Simulation summary

crystal, symmetry, system, method, remark, result, observed
orthorhombic Ag2Cs2S4Ti, "C222, No. 21", -, HSE12s+SOC, -, mean atomic volume 28.9 Å^3/atom, "Ag2Cs2S4Ti (P42/mcm): volume = 27.35 Å³/atom (153 K, diffraction)"
trigonal Al4AsIn2P5, "P3m1, No. 156", -, DD-RSH-CAM, -, "calculated direct gap Eg,dir 2.618 eV", -
monoclinic Cd5S2Se2Te2Zn, "Cm, No. 8", -, PET-MAD-S 1.6+D3(BJ) (machine-learned potential), -, compression modulus 51 GPa, -
Pb4CdTe5, I4/m, -, PET-MAD-S 1.6 (machine-learned potential), -, G_Hill 19.06 GPa; Young's modulus (Voigt–Reuss–Hill average) 49.20 GPa; c11 80.66 GPa; c12 29.42 GPa; c13 8.97 GPa; c33 96.15 GPa, -
CaSc2O4, Cmcm, -, r²SCAN, doubtful, hole conductivity effective mass (directional harmonic mean) 1.319 mₑ, -
rhombohedral AlO6Sb2Sc, "R3m, No. 160", shear strain of +0.75% between the [1-100] and [0001] directions, HSE, -, calculated bandgap energy 4.39 eV, -
trigonal As2Ga3In3Sb4, "P3m1, No. 156", -, PET-MAD-S 1.6+D3(BJ) (machine-learned potential), -, mean atomic volume 29.3 Å^3/atom, -
orthorhombic InS, "Pnnm, No. 58", -, GGA-PBEsol, -, average lattice thermal conductivity at 300 K 4.282 W m-1 K-1; average lattice thermal conductivity of the isotopically pure crystal at 300 K 4.291 W m-1 K-1, -
Ag2Cu2TiTe4, I-42m, -, r²SCAN, without LO-TO splitting, highest Γ-point phonon frequency 274 cm⁻¹, -
monoclinic Nb3PtTa, "Cm, No. 8", -, r²SCAN, -, E_f -0.30 eV/atom, -
tetragonal ordered Cd0.8Mg0.2S, "I-4m2, No. 119", -, HSE, -, density 4.230 g cm⁻³; mean nearest-neighbor separation 2.521 Å; lattice parameter a 4.134 Å; lattice constant c 29.14 Å; average distance from the Mg site to its 4 nearest neighbors 2.462 Å, -
orthorhombic Cs2Se3Ti, "Cmcm, No. 63", under biaxial strain of +2% in the (010) plane, LAK, -, "calculated direct gap Eg,dir 1.566 eV", -
cubic Hf3OZr, "Pm-3m, No. 221", -, vdW-DF3-opt1, -, density of states within about 0.2 eV of the Fermi energy 0.683 states/eV per atom; G_Hill 78.06 GPa; Young's modulus (Voigt–Reuss–Hill average) 199.2 GPa; c11 228.0 GPa; c12 108.0 GPa; c44 93.11 GPa, -
CdGa4P4Se, R3m, +1.8% shear strain between [1-100] and [11-20], CHGNet 0.3.0+D3(BJ) (machine-learned potential), -, ΔE vs. the undeformed cell 0.285 meV atom⁻¹; shear stress 0.255 GPa, -
tetragonal Ag2BInS4, "I-4, No. 82", -, r²SCAN, without LO-TO splitting, highest Γ-point phonon frequency 595 cm⁻¹, -
monoclinic ordered CsNa0.5Li0.5ZnO2, "Cm, No. 8", -, r²SCAN, doubtful, hole conductivity effective mass (directional harmonic mean) 1.543 mₑ, -